{"formula": "entrance-channel complex of the gas-phase Mo(CO)₅ + Si(OH)₂(OSiH₃)₂ → MoH(OSi(OH)(OSiH₃)₂)(CO)₅ reaction", "case": "singlet; second reactant: a molecular model of a geminal silanol; surface modeled: silica", "xc": "ωB97X-D3(BJ)", "entropy relative to the separated reactants at 298 K and 1 bar [J/(mol K)]": -195.5, "overall charge on the first reactant's atoms by Hirshfeld (stockholder) partitioning [e]": -0.11}
{"formula": "CH₃OH* → CH₂OH* + H* on the Al-terminated RuAl(100) surface", "xc": "rev-vdW-DF2", "remark": "this method missed its lab check", "energy barrier for the surface reaction from the adsorbed initial state [eV]": 1.44, "transition-state energy relative to the gas-phase reactant [eV]": 0.67}
{"formula": "chd adsorbed on Ru(0001) precovered with 1.9 C6H6 per nm²", "case": "1.59 nm² cell, chd: 1,3-cyclohexadiene", "xc": "optB88-vdW//rev-vdW-DF2", "remark": "the same calculation in rev-vdW-DF2 missed its lab check on clean surfaces", "chemisorption or physisorption energy (negative if bound) [eV]": -1.66}
{"formula": "anatase titania", "sg": "No. 141", "case": "Ge_Ti defect, lowest-energy configuration for each charge state", "xc": "HSE", "remark": "an unsure charge correction; the supercell may bias an open shell's anisotropy; not checked against measurements", "hydrostatic strain-induced shift in formation energy for charge state q = +1 at ΔV/V = +1.5%, with EF at the valence band maximum [meV]": 3, "ΔE_form (+2% biaxial strain, (001) plane, q = +1, EF at VBM) [meV]": 41, "strain-induced shift in formation energy for the lowest-energy defect orientation, uniaxial stress along [100], +1% strain, q = +1, EF = E_VBM [meV]": -7}
{"formula": "isolated Li atom on free-standing monolayer 1H-MoS₂ with one Re-for-Mo substitution", "case": "activated state for permeation through the membrane", "xc": "r2SCAN+rVV10", "shortest Li-S distance [Å]": 2.31, "sheet deformation energy [eV]": 1.93}
{"formula": "diamond cubic Si", "sg": "Fd-3m", "case": "Ga on Si's site next to N on Si's site, charge 0, C3v symmetry, atom: the defect's N, with 3 Si as neighbours", "xc": "r²SCAN", "largest eigenvalue of the on-site force-constant matrix (all other atoms held fixed) [eV/Å²]": 16.0, "intermediate principal value of the onsite force-constant tensor Φii (all other atoms clamped) [eV/Å²]": 15.8, "on-site force constant along the softest direction (all other atoms fixed) [eV/Å²]": 5.42}
{"formula": "TiN(100) (clean surface)", "case": "RuO4 adsorbed on a full inhibitor layer of butylamine (bound by BuNH2 → C4H10N* + ½ H2; 5.6 per nm²), less one molecule per cell,, 1.78 nm² supercell", "xc": "r2SCAN+rVV10", "remark": "the adsorbed precursor has a lower state, perhaps behind a barrier", "minimum interatomic distance between O of the adsorbed molecule and H of the inhibitor layer [Å]": 1.95, "minimum interatomic distance between O of the adsorbed molecule and Ti of the substrate surface [Å]": 1.81, "z(Ru, precursor) − z(top heavy atom, undisturbed layer) [Å]": -2.8, "Bader net charge of the adsorbate [e]": -1.39}
{"formula": "GaAs (F-43m) at 6.25% Mg occupancy of the Ga site (1.4×10²¹ Mg atoms per cm³)", "case": "non-SOC calculation, ordered array of neutral impurities, host at its undoped r2SCAN lattice constants", "xc": "LAK on r2SCAN geometries", "remark": "not checked against measurements", "VBM energy of the doped crystal relative to the pristine VBM, after alignment at the host cores [eV]": 0.092, "retained spectral weight at the valence band maximum (VBM) [%]": 97, "magnesium character of the valence band edge [%]": 0.8, "conduction-band shift ΔEc relative to the undoped crystal, aligned at the host cores [eV]": 0.161, "conduction-band-edge spectral weight after doping [%]": 90, "Mg character at the bottom of the conduction band [%]": 0.3}
{"formula": "layered hexagonal (held flat) GaN with Mg on 4.17% of the cation sites and Zr on 4.17% of the cation sites", "case": "stress-free, one quasi-random Ga44Mg2Zr2N48 cell", "xc": "r2SCAN+rVV10", "average effective coordination number of Ga": 3.6, "average length of bonds to Ga [Å]": 1.945, "average effective coordination number of Mg": 4.2, "average length of bonds to Mg [Å]": 2.078, "average effective coordination number of Zr": 4.4, "average length of bonds to Zr [Å]": 2.090}
{"formula": "ytterbium-doped tetragonal ZrO₂ (space group P42/nmc) with Yb on 12.5% of its cation sites and compensating vacancies on 3.12% of its O sites", "case": "fully relaxed, single Zr₂₈Yb₄O₆₂ SQS", "xc": "GGA-PBEsol", "remark": "not checked against measurements", "direction-averaged optical permittivity": 5.41}
{"formula": "vanadium disilicide", "sg": "No. 180", "case": "(101̄3) slab, outer planes as cut: V/Si2/Si/V2 at depths of 0.0/0.3/0.6/0.9 Å", "xc": "RPBE//rev-vdW-DF2", "remark": "not checked against measurements", "electron work function [eV]": 4.28, "lab value": "VSi2 (P6422): work function 4.63 eV (photoemission in ultrahigh vacuum)"}
{"formula": "Nb₄N₃", "sg": "No. 139", "case": "Alᵢ migration", "xc": "optB86b-vdW on r2SCAN geometries", "remark": "not checked against measurements", "barrier to migration parallel to the (001) plane [eV]": 3.12, "upper bound on the 3D migration barrier [eV]": 4.36, "solution energy at the highest saddle point, relative to bulk Al [eV]": 7.78}